Formula & Symmetry & System & Method & Remark & Calculated band gap [eV] & lab value \\
\hline
ordered Si₂.₅Ge₀.₅N₄ & Pm, #6 & (001) in-plane biaxial strain of +3%, no out-of-plane cell relaxation & DFT-PBE & - & 3.3 & - \\
fluorite-type CoSi₂ & - & 12 GPa & SCAN & - & 0.0 & - \\
rocksalt GeTe & - & - & DFT-PBE & - & 0.4 & GeTe (distorted rock salt, R3m): band gap 0.6 eV \\
AlAsInP & Pmm2, #25 & - & PBE0@PBE & - & 2.2 & - \\
matlockite ClFPb & - & - & MS2 & - & 3.5 & band gap 5.2 eV (single crystal, reflection spectroscopy) \\
InN₄ScY₂ & C2/m, #12 & -2.4% uniaxial deformation along [001] & r2SCAN0 & - & 3.0 & - \\
MgS₃Sn & P1, #1 & same cell size and shape as MgTiS₃ & DFT-PBEsol & - & 0.5 & - \\
La2MnTiS6 & Fm-3m & - & DFT-PBEsol & - & 0.0 & - \\
Tl2NCl & Pmn21 & - & DFT (LDA) & - & 0.6 & - \\
NbMn2 & P63/mmc & -1.5% uniaxial strain along [11-20], other dimensions held & DFT-PBE & - & 0.0 & - \\
MgSe & P63mc & - & LAK & - & 3.6 & MgSe (zincblende, F-43m): band gap 4.0 eV \\
O₂Ti & P3₂21, #154 & +1.6% uniaxial deformation along [11̄00] & hybrid DFT (HSE06) & - & 5.0 & unstrained O2Ti (phase not stated): band gap 3.05 eV (at T above 800 K) \\
Ga₄In₄SSe₇ & P3m1, #156 & - & HSE06@PBE & - & 1.1 & - \\
α-SeSn & Pnma, #62 & +1.5% uniaxial deformation along [100] & hybrid DFT (HSE06) & doubtful: the k-points may have missed a band edge, or a crossing of bands & 1.0 & unstrained SeSn (B29, Pnma): band gap 0.88 eV \\
Ge₄Ni₃Pd & Pm, #6 & -1% uniaxial deformation along [100] & DFT (LDA) & - & 0.0 & - \\
Mn3AlC & Pm-3m & - & rSCAN & - & 0.0 & - \\